Cs2PdC2 (P-3m1): theory against experiment

Lattice constant c: calculated: DFT-PBE 5.307 Å; DFT (LDA) 5.203 Å; DFT-PBEsol 5.243 Å; DFT-r2SCAN 5.275 Å; DFT-HSE06 5.295 Å | lab: 5.298 Å (diffraction)